First-principles data

When NiFe (Pm3̄m, #221) is calculated with EAM (force field), the energy relative to the P4/nmm phase is -19.34 meV per atom.
When AlB3As4 (P-43m) (-1.5% biaxial strain in the (001) plane) is calculated with RPBE+D3, the V/N is 16 Å³ per atom.
We ran DFT-PBEsol on ordered Sn₀.₁Si₀.₄Ge₀.₅ (Cm, #8) and found that its V/N is 22 Å³ per atom.
We ran DFT-PBEsol on Nb₃VB₄ (Pm, #6) and found that its electronic density of states near the Fermi level (within about 0.2 eV) is 0.251 states/eV per atom.
When Cd₃SeTe₂ (C222, #21) (-3% biaxial strain in the (100) plane) is calculated with MACE-MPA-0 (machine-learned potential), the strain energy is 11.65 meV per atom and the mean biaxial stress (tension positive) is -2.011 GPa.
We ran DFT-r2SCAN on LiTaO3 (P4/mbm) and found that its ΔEf is -2.8 eV/atom. When LiTaO3 (rhombohedral, R3c) is measured, the formation enthalpy is -2.935 eV/atom (powder, 298 K, oxide melt solution calorimetry with thermochemical cycle).
We ran DFT-PBEsol on KLaTi₂Se₆ (P4/mmm, #123) (on the lattice of KLaHf2Se6) and found that its theoretical band gap Eg is 0.0 eV.
When Be12V (I4/mmm) (+1% biaxial strain in the (001) plane, other dimensions held) is calculated with DFT-PBEsol, the nearest-neighbor distance averaged over all atoms is 2.163 angstrom, the shortest V–neighbor distance in the first coordination shell is 2.543 angstrom and the d_max from V to its first coordination shell is 2.778 angstrom.
We ran DFT-PBEsol on ScN (Fm3̄m, #225) (+2% uniaxial strain along [111], other dimensions held) and found that its electronic density of states near the Fermi level (within about 0.2 eV) is 0.029 states/eV per atom, its strain energy is 5.703 meV per atom and its σ_uniaxial (tensile > 0) is 8.588 GPa.
When baddeleyite-type TiO2 (P21/c) is calculated with DFT-PBE (remark: doubtful: it includes the strain energy of another functional's geometry), the ΔEf is -3.1 eV/atom. In experiments on TiO2 (tetragonal), the formation enthalpy is -945.4 kJ/mol (298 K).
When HgGeSb₂Te₅ (P3m1, #156) is calculated with rev-vdW-DF2, the ΔEf is -0.1 eV/atom.
When C15 ZrV₂ (+1% biaxial strain in the (110) plane) is calculated with SevenNet-l3i5 (machine-learned potential), the V/N is 17 Å³ per atom. When unstrained ZrV2 (Fd-3m) is measured, the volume is 17.09 Å³/atom (diffraction).